Task: estimate the PBEsol result for AgAuO (space group Cmme) (+2.4% strain applied along the [100] axis).
Answer: V/N 17.2 A^3/atom

Task: estimate the LDA result for CuCl$_2$ (space group P$\bar{3}$m1).
Answer: computed band-gap energy 0.00 eV

Task: estimate the PBE result for MoP (space group P$\bar{6}$m2).
Answer: elastic tensor component C$_{13}$ 151.4 GPa, elastic tensor component C$_{33}$ 479.8 GPa and elastic tensor component C$_{44}$ 168.2 GPa

Task: estimate the PBE+D3 result for Al$_5$As$_4$Sb (space group Cm).
Answer: V/N 24.6 A^3/atom

Task: estimate the PBEsol result for Pb$_2$MgS$_2$Se (space group P$\bar{3}$m1) (ε$_{biax}$ = +2% in the (0001) plane).
Answer: unit-cell parameter a 4.114 Å, lattice parameter c 9.905 Å, density 6.654 g/cm^3, mean nearest-neighbour (NN) spacing 2.851 Å, shortest center-to-vertex distance in the Pb coordination polyhedron 2.965 Å and longest Pb–X distance (X = first-shell neighbor) 3.011 Å

Task: estimate the PET-MAD-S 1.6 (machine-learned potential) result for Ga$_3$AlP$_3$Sb (space group Amm2).
Answer: Debye characteristic temperature from elastic data 364.5 K

Q: What does PET-OMat-S (machine-learned potential) give for Rh3Te8 (space group R-3) (-2.25% uniaxial strain along [1-100])?
A: The E$_{strain}$ is 3.033 meV per atom and the stress along the uniaxial loading direction (positive for tension) is -1.840 GPa.

Q: What does PBEsol give for a sheet of WSSe (+3% in-plane uniaxial strain perpendicular to the shortest lattice vector, other dimensions fixed)?
A: The average electron effective mass is 0.33 m_e.

Q: What does PBE give for ZrSi$_3$C$_4$ (space group P3m1)?
A: The heat of formation is -0.13 eV/atom.

Q: What does SCAN give for La3TiAl2O9 (space group P4/mmm)?
A: The total magnetic moment per atom is 0.05 μ_B/atom.

Task: estimate the RPBE result for Cd4Mn2Se3Te3 (space group Pm) (-3.6% biaxial strain in the (001) plane, other dimensions held).
Answer: computed band-gap energy 0.23 eV

Q: What does PBEsol give for LiScS$_2$ (space group R$\bar{3}$m) (under biaxial strain of -3% in the (0001) plane, other dimensions fixed)?
A: The static ε$_r$ is 17.8.

Q: What does PBEsol give for CsCl-type LiHg (space group Pm$\bar{3}$m) (remark: doubtful)?
A: The V/N is 17.6 A^3/atom.
As measured, LiHg (Pm-3m) has a volume of 17.76 Å³/atom (diffraction).

Task: estimate the Tersoff (force field) result for SiGe (space group P3m1) (+0.75% strain applied along the [0001] axis) (remark: without LO-TO splitting).
Answer: highest phonon wavenumber at q = 0 (without LO–TO splitting) 509 cm^-1
Experiment gives Si0.5Ge0.5 (diamond-type random alloy, Fd-3m) a highest zone-centre phonon of 490 cm⁻¹ (film, 300 K, Raman scattering).

Task: estimate the PBEsol result for TlInTe$_5$ (space group I$\bar{4}$) (I$\bar{4}$ chemical order, 33% hetero-pairs).
Answer: V/N 33.4 A^3/atom

Q: What does PBEsol give for Si$_3$CO$_8$ (space group C2)?
A: The average electron effective mass is 0.53 m_e.

Task: estimate the LAK result for NbO$_2$ (space group Fm$\bar{3}$m) (P = 6 GPa).
Answer: DOS within ~0.2 eV of E$_F$ 1.209 states/eV per atom and ⟨v$_F$⟩ 1.759 10⁵ m/s

Task: estimate the PBE result for a sheet of Mo2S3Se (+0.5% biaxial strain in its plane).
Answer: E$_{strain}$ 0.556 meV per atom and mean normal membrane stress (tension positive) 0.761 N/m

Q: What does PBEsol give for MnCdB4H16 (space group Cmm2)?
A: The hole effective mass (harmonic mean over directions) is 1.111 m_e and the largest single-site spin moment (m$_{max}$) is 4.298 Bohr magnetons.

Q: What does PBEsol give for PdFe2 (space group Immm)?
A: The DOS within ~0.2 eV of E$_F$ is 0.930 states/eV per atom, the ⟨v$_F$⟩ is 3.239 10⁵ m/s, the spin polarization ratio near the Fermi energy is -68.98 % and the largest single-site spin moment (m$_{max}$) is 2.735 Bohr magnetons.

Task: estimate the PET-MAD-S 1.6 (machine-learned potential) result for Cd$_5$S$_3$Se$_2$ (space group R3m) (ε$_{biax}$ = -0.5% in the (11$\bar{2}$0) plane).
Answer: E$_{strain}$ 0.322 meV per atom and mean in-plane normal stress in the tension-positive convention -0.370 GPa

Q: What does PBE give for Ni$_6$MoSi$_6$ (space group P6/mmm) (ε$_{biax}$ = +2.4% in the (0001) plane)?
A: The wavenumber of the lowest-lying optical phonon at the Brillouin zone centre (negative if imaginary) is -80.49 cm^-1.

Task: estimate the PBEsol result for B$_2$PN (space group P$\bar{4}$m2) (with the lattice vectors of B$_2$AsN).
Answer: mean nearest-neighbour (NN) spacing 1.786 Å and average P-site bond length (4 nearest neighbors) 1.939 Å

Task: estimate the LDA result for MnGeO$_3$ (space group R3c).
Answer: total magnetic moment per atom 0.00 μ_B/atom

Q: What does PET-MAD-S 1.6 (machine-learned potential) give for PbGeSi$_{14}$ (space group P$\bar{4}$2m) (remark: without LO-TO splitting)?
A: The highest phonon wavenumber at q = 0 (without LO–TO splitting) is 496 cm^-1.

Q: What does SevenNet-0 (machine-learned potential) give for ZrVN$_2$ (space group Pmmm) (shear strain of +3.38% between the [001] and [010] directions)?
A: The E$_{strain}$ is 1.712 meV per atom and the tangential stress is 1.519 GPa.

Q: What does LDA give for WSn2TaS8 (space group P3m1)?
A: The DOS within ~0.4 eV of E$_F$ is 0.253 states/eV per atom.

Task: estimate the PBE result for CrBr$_2$ (space group P$\bar{3}$m1) (P = 3 GPa).
Answer: total magnetic moment per atom 1.33 μ_B/atom

Task: estimate the PBE result for LuTaO$_4$ (space group P2$_1$).
Answer: V/N 11.8 A^3/atom
In experiments on LuTaO4 (P2/c), the volume is 11.92 Å³/atom (diffraction).

Task: estimate the PBEsol result for Cd$_5$S$_2$SeTe$_2$ (space group R3m) (uniaxial strain ∥ [0001]: -2.25%, transverse dimensions constant).
Answer: wavenumber of the lowest-lying optical phonon at the Brillouin zone centre (negative if imaginary) 18.90 cm^-1

Task: estimate the PBE result for Hf2Zr3N5 (space group R-3m) (-3% biaxial strain in the (0001) plane).
Answer: out-of-plane strain normal to (0001) 2.632 %

Task: estimate the PET-MAD-S 1.6 (machine-learned potential) result for ZnGeTe2 (space group R-3m).
Answer: heat of formation -0.14 eV/atom